C40 TaSi2 (space group P6222)
functional: GGA-PBEsol
remark: without LO-TO splitting
highest optical phonon frequency at Γ: 410 cm⁻¹

B₂AsSb (space group R3m)
functional: SevenNet-l3i5 (machine-learned potential)
volume per atom: 16 A^3/atom

anti-K2NiF4-type Ca₄Sb₂O, (001) biaxial strain, ε∥ = +1.6%, ε⊥ = 0
functional: GGA-PBEsol
electron effective mass: 0.22 m_0

KTaO3 (space group Pm-3m), -4.5% uniaxial strain along [111]
functional: GW (G0W0 from PBE)
theoretical bandgap energy: 3.2 eV
experiment: unstrained KTaO3 (Pm-3m): band gap 3.55 eV (295 K, spectroscopic ellipsometry)

CrFe4B2Si (space group I4/mcm), at 5 GPa
functional: GGA-PBEsol
DOS within ~0.4 eV of EF: 0.972 states/eV per atom
spin polarization near EF: -14.57 %
highest spin magnetic moment among all atomic sites: 1.211 μ_B

FeNbS4 (space group P-6m2)
functional: PET-OMat-S (machine-learned potential)
remark: doubtful: it includes the strain energy of another functional's geometry
E_form: -0.6 eV/atom

MgZnO₂ (space group P3m1), biaxial ε∥ = +3%, (0001) plane
functional: rigid-ion Morse (force field)
strain energy: 14.93 meV atom⁻¹
mean in-plane stress (negative in compression): 6.534 GPa

CdCuO₂ (space group P3m1), uniaxially strained by +2.4% along [0001]
functional: rSCAN
magnetic moment: 0.2 μB per atom

InGa₃P₃As (space group P3m1)
functional: GGA-PBEsol
theoretical bandgap energy: 0.6 eV

Sr₂TaSnO₆ (space group P4/mmm)
functional: SevenNet-0 (machine-learned potential)
lowest zone-centre optic mode frequency (negative when imaginary): 34.79 cm⁻¹

Cs₄RhPtF₁₂ (space group P3̄m1)
functional: SevenNet-l3i5 (machine-learned potential)
incompressibility: 17 GPa

Cs₂AgGaCl₆ (space group P3̄m1), uniaxially strained by +2.4% along [0001]
functional: HSE06@PBE
theoretical lowest direct bandgap: 3.947 eV

CaAl₂ZrO₆ (space group I4̄2m)
functional: GGA-PBE
electron effective mass: 1.19 m_0

disilicon dinitride oxide (Si₂N₂O) (space group Cmc2₁)
functional: GGA-PBEsol
remark: doubtful: it includes the strain energy of another functional's geometry
E_form: -1.8 eV/atom
experiment: formation enthalpy -888 kJ/mol (powder, 298.15 K, Knudsen-cell mass spectrometry)

ScBi₂FeO₆ (space group R3), under uniaxial strain of +1.5% in the [0001] direction, other dimensions fixed
functional: GGA-PBEsol
remark: not the ground state
magnetic moment: 0.5 μB per atom

Ge₂Si₃ (space group Imm2), uniaxially strained by -0.5% along [001]
functional: GGA-PBEsol
remark: doubtful: the gap is so narrow that the bands may be inverted
hole effective mass (harmonic mean over directions): 0.166 m_0

CoPtAl₂ (space group Fm3̄m)
functional: optB88-vdW
incompressibility: 176 GPa

cristobalite-type boron orthophosphate (space group I4̄), biaxial ε∥ = +1.6%, (001) plane
functional: GGA-PBEsol
cell parameter a: 4.455 Å
lattice parameter c: 6.617 Å
calculated density: 2.675 g/cc
average nearest-neighbor distance: 1.479 Å
minimum first-shell coordination distance d_min of B: 1.467 Å
longest B bond length in the first coordination shell: 1.467 Å
experiment: unstrained BPO4 (high-cristobalite type, I-4): density 2.76 g/cm³ (flotation); unstrained BPO4 (tetragonal, ordered low-cristobalite superstructure, I-4): a = 4.338, c = 6.651 Å (293 K, powder X-ray diffraction with LaB6 standard)

Zr3Nb3C2N4 (space group P4mm), -1.5% biaxial strain in the (001) plane
functional: GGA-PBE
volume per atom: 11 A^3/atom

Pb₆SnSe₇ (space group R3̄), keeping the Pb₆SnS₇ lattice
functional: HSE03
remark: doubtful: the step to a band edge, which was taken from another method's bands, may not hold here
theoretical bandgap energy: 0.0 eV

Sn6Ge5Si (space group Cm)
functional: PET-OMat-S (machine-learned potential)
E_form: 0.1 eV/atom

LiS₂O₂Cl (space group Imm2)
functional: HSE06@PBE
theoretical bandgap energy: 3.3 eV

GeSc₂SeTe₃ (space group Imm2)
functional: r²SCAN
remark: doubtful
longest Ge bond length in the first coordination shell: 3.111 Å

Cd₃HgTe₄ (space group P3m1)
functional: GGA-PBE
theoretical lowest direct bandgap: 0.253 eV
experiment: Cd0.75Hg0.25Te (alloy, F-43m): optical gap 1.15 eV (film, electrodeposited as x = 0.72, annealed at 300 C with Hg loss, optical absorption)